DFT results

formula	symmetry	case	experiment	functional	remark	result
Rb2LiCrI6(10-10) surface	P-3m1	20.5 Å film	-	PBEsol+DMFT	-	highest long-lived on-site d-electron moment in the paramagnetic (PM) phase 3.377 μB; largest unscreened (instantaneous) d-shell local moment 3.556 μB
ordered Cd0.6Zn0.4S	Imm2	neutral interstitial Cd, 30-atom cell, from the pure elements	-	optB88-vdW	doubtful: it includes the strain energy of another functional's geometry	E_f 3.2 eV
TlSe-type InTe	-	-	InTe (Fm-3m): volume = 29.22 Å³/atom (diffraction)	HISS	-	volume 33 Å^3/atom
CsKPdH4	I-4m2	Rb on the Cs site, 1 in 4	-	DFT (PBEsol)	-	energy of substitution -0.1 eV
HfZr5In6	Immm	-	-	DFT (r2SCAN)	-	calculated Eg 0.0 eV
Ac2SiI2	C2/m	-	-	rev-vdW-DF2	-	a-axis lattice constant 7.992 Å; unit-cell edge length b 4.623 Å; unit cell dimension c 11.30 Å; mass per unit volume 6.025 g/cm^3; mean distance to the closest neighbouring atom 3.269 Å; avg. distance from Si to its 6 NNs 3.176 Å
ScTi3(001) surface	Cmcm	7.0 Å film	-	DFT (PBEsol)	-	mean density of states in a window of roughly ±0.2 eV centred on EF 1.886 states/eV per atom
Sc6AlN7(001) surface	C2/m	13.8 Å film	-	hybrid DFT (HSE06)	-	conduction band minimum below the vacuum level 2.7 eV
ordered PtS1.5Se0.5	P3m1	neutral Se-on-S antisite (site 3 of 6), 36-atom cell, from the pure elements	-	optB88-vdW	doubtful: it includes the strain energy of another functional's geometry	E_f 0.5 eV
Co2AgCu	I4/mmm	(100) surface, 7.1 Å film	-	DFT (r2SCAN)	-	vacuum work function 4.2 eV
Sn3PtS7Te	R3m	neutral Sn vacancy, 24-atom cell	-	BLYP	-	calculated E_gap (HOMO-LUMO) 0.218 eV
Sr2Pt3AuAs4	P-4m2	-	-	optB86b-vdW	-	mean density of states in a window of roughly ±0.4 eV centred on EF 0.396 states/eV per atom
BaNbRhO6	P312	-	-	SevenNet-0 (machine-learned potential)	-	c44 23.21 GPa; Poisson's ratio (Voigt–Reuss–Hill average) 0.362; longitudinal sound velocity vl (polycrystalline) 4.614 km s⁻¹; polycrystalline shear wave velocity 2.148 km s⁻¹; Debye characteristic temperature from elastic data 286.3 K
Mg5Si3	Fmmm	-	-	vdW-DF3-opt2	-	mean density of states in a window of roughly ±0.4 eV centred on EF 0.341 states/eV per atom
LaRu2In2B	P4/mmm	neutral Ru vacancy, 24-atom cell, from the pure elements	-	hybrid DFT (HSE06)	doubtful: it includes the strain energy of another functional's geometry	E_f 2.2 eV
NaScAg2Cl6	R3	Hg on the Ag site (site 2 of 2), 1 in 8	-	DFT (r2SCAN)	-	energy of substitution 1.0 eV
PdAu2Sn2	C2/c	-	-	PET-OMat-S (machine-learned potential)	-	compression modulus 91 GPa
Fe4Co3(100) surface	I4/mmm	5.6 Å film	-	DFT (PBEsol)	-	vacuum work function 4.1 eV
Cu2O3(110) surface	Fdd2	7.5 Å film	-	mBEEF	-	vacuum work function 5.7 eV
NbMo4SSe9	-	neutral Nb-on-Mo antisite (next to 6 Se) in a sheet, 30-atom cell, from the pure elements	-	DFT (PBEsol)	-	E_f -0.4 eV
CsPdBr3(110) surface	C2/c	19.0 Å film	-	DFT (PBEsol)	-	E_vac − E_VBM 5.2 eV
MoWRh4	P-1	-	-	hybrid DFT (HSE06)	doubtful: it includes the strain energy of another functional's geometry	formation energy from the elements -0.3 eV per atom
Ti8Al3	C2/m	neutral Ti monovacancy (site 1 of 4), 33-atom cell	-	DFT (PBEsol)	-	mean density of states in a window of roughly ±0.4 eV centred on EF 1.097 states/eV per atom
La6Ag5Al	Cmmm	-	-	PET-MAD-S 1.6 (machine-learned potential)	-	formation energy from the elements -0.3 eV per atom
Na2HSI	P-1	Bi on the S site, 1 in 6	-	DFT (LDA)	-	calculated widest band gap in the vicinity of the Fermi level 1.091 eV; calculated E_gap (HOMO-LUMO) 0.000 eV
Pd5Al2	C2/c	-	-	EAM (force field)	-	compression modulus 141 GPa
TaV5C6	C2/m	(010) surface, 8.9 Å film	-	HSEsol	-	vacuum work function 4.5 eV
ThOs2	Fd-3m	Y substituting for Th, 25% Y	-	DFT (PBEsol)	-	mean density of states in a window of roughly ±0.4 eV centred on EF 0.918 states/eV per atom
HfTa4Nb5	P4/mmm	-	-	PET-OMat-S (machine-learned potential)	-	compression modulus 158 GPa
Ti4SiC2As	P-6m2	neutral Si monovacancy, 32-atom cell	-	DFT (PBEsol)	-	mean density of states in a window of roughly ±0.4 eV centred on EF 0.549 states/eV per atom
SrLa2Ag2Al7	C2/m	Cd substituting for Ag, 1 in 6	-	DFT (PBEsol)	-	energy of substitution 0.3 eV
CaMn2NP	Cmcm	-	-	BEEF-vdW	doubtful: it includes the strain energy of another functional's geometry	formation energy from the elements -0.7 eV per atom